HSE06 predicts that ZnSnP₂ [P-4m2] has a theoretical energy band gap of 1.29 eV. In the lab, ZnSnP2 (I-42d) shows a band gap of 1.66 eV.
r²SCAN predicts that PrGa₂ [P6/mmm] has an E_f of -0.81 eV/atom. When it is measured, the formation enthalpy is -207.9 kJ/mol (high-temperature direct synthesis calorimetry).